Computed values

SrCa$_4$Te$_5$ [I4/mmm] was studied in GW (G0W0 from r2SCAN), where its computed bandgap equals 3.16 eV. Within r2SCAN, LaRu$_2$RhGa$_4$ [R-3m] is found to have a computed bandgap of 0.00 eV. Ca$_4$InAl [C2/c] was studied in r2SCAN, where its computed bandgap equals 0.00 eV. ZnGeN2 [P21/c] was studied in HSE06, where its computed bandgap equals 3.03 eV. In the lab, ZnGeN2 (orthorhombic, Pna21) shows a band gap of 3.3 eV (direct). BiInSe$_3$ [Cmc2$_1$] was studied in HSE06, where its computed bandgap equals 1.49 eV. Experimentally, BiInSe3 (alloy, R-3m) has a band gap of 0.85 eV (film, optical). MnIr$_5$Al$_4$ [P4/mmm] was studied in r2SCAN, where its computed bandgap equals 0.00 eV. C17H14FeO3 [P-1] was studied in HSE06, where its computed bandgap equals 3.25 eV. Within HSE06, Na$_2$Cr(AsO$_4$)(CO$_3$) [P2$_1$/m] is found to have a computed bandgap of 5.05 eV. Sr$_2$La$_2$CoW$_2$O$_{12}$ [R-3m] was studied in HSE06, where its computed bandgap equals 2.93 eV. Sr$_2$LaGe$_6$ [P6/mmm] was studied in r2SCAN, where its computed bandgap equals 0.00 eV. C$_{15}$H$_{22}$N$_2$ [P2$_1$] was studied in HSE06, where its computed bandgap equals 3.64 eV. Within HSE06, Li$_5$Ni$_3$Mn$_2$O$_{10}$ [P-1] is found to have a computed bandgap of 1.65 eV. Within r2SCAN, ScPt [Pnma] is found to have a computed bandgap of 0.00 eV. When ScPt (CsCl type, Pm-3m) is measured, the band gap is 0 eV (a metal, no gap). Within HSE06, Ag$_4$HgCl$_8$ [P-1] is found to have a computed bandgap of 0.72 eV. Within GW (G0W0 from r2SCAN), Sr$_2$CrSbO$_6$ [C2/m] is found to have a computed bandgap of 3.43 eV. Within GW (G0W0 from r2SCAN), BaGa2As2O7 [R32] is found to have a computed bandgap of 6.74 eV. YIn$_2$AlS$_6$ [C2/c] was studied in HSE06, where its computed bandgap equals 2.75 eV. InVO$_4$ [C2/m] was studied in HSE06, where its computed bandgap equals 3.42 eV. Cs$_5$NbS$_4$Br$_2$ [Amm2] was studied in HSE06, where its computed bandgap equals 3.61 eV. Within HSE06, V(PO4)F [P-1] is found to have a computed bandgap of 2.84 eV. Cs$_3$YSc$_2$Te$_6$ [C2/m] was studied in HSE06, where its computed bandgap equals 1.67 eV. Sc2VO5 [C2] was studied in HSE06, where its computed bandgap equals 2.15 eV. Within HSE06, K$_4$TcO$_5$ [I4] is found to have a computed bandgap of 2.29 eV. Within r2SCAN, Sr$_2$ScHO$_3$ [P4/nmm] is found to have a computed bandgap of 4.17 eV.